Simulation summary

r2SCAN gives Mg2CdS3 (Cmc2_1, #36) a mass density of 3.02 g/cc, an E_compound − E_competing phases of 15 meV/atom and a cohesive energy per atom of 3.60 eV/atom. HSE06 predicts that Pb3(AsO4)2 (C2/c, #15) has a computed minimum direct band gap of 4.29 eV, a mass density of 6.63 g/cc and an E_compound − E_competing phases of -63 meV/atom. In the lab, Pb3(AsO4)2 (phase not stated) shows a density of 7.8 g/cm³ (given as specific gravity). full matrix elements in PBEsol, on HSE06's bands predicts that InGaAl2O6 (C2/c, #15) (remark: not converged) has a μp (full-matrix-element calculation) of 3 cm²/Vs. r2SCAN predicts that YCo4Ge6 (I-42m, #121) has an atomic volume of 15.0 Å³/atom. r2SCAN gives LiBeN (P2_1/c, #14) a computed energy band gap of 3.25 eV. r2SCAN predicts that the (151) Hf2CuGe4 surface (Cmcm, #63) has a work function of 4.42 eV. r2SCAN predicts that CsAu3Ga2 (Pnma) has a mass density of 10.42 g/cc, an E_compound − E_competing phases of -16 meV/atom, a cohesive energy per atom of 3.12 eV/atom and an electronic DOS g(EF) of 0.32 per eV per atom. r2SCAN+rVV10 gives Sr3GaP3 (Cmce, #64) an atomic volume of 26.4 Å³/atom. When it is measured, the volume is 26.57 Å³/atom (200 K, diffraction).